DFT results

When LiVOsSn [F-43m] is calculated with r2SCAN, the average volume per atom is 14.8 Å^3/atom.
When RuO2 (P42/mnm) is measured, the volume is 10.46 Å³/atom (diffraction). When rutile-type ruthenium dioxide is calculated with AM05, the average volume per atom is 10.3 Å^3/atom.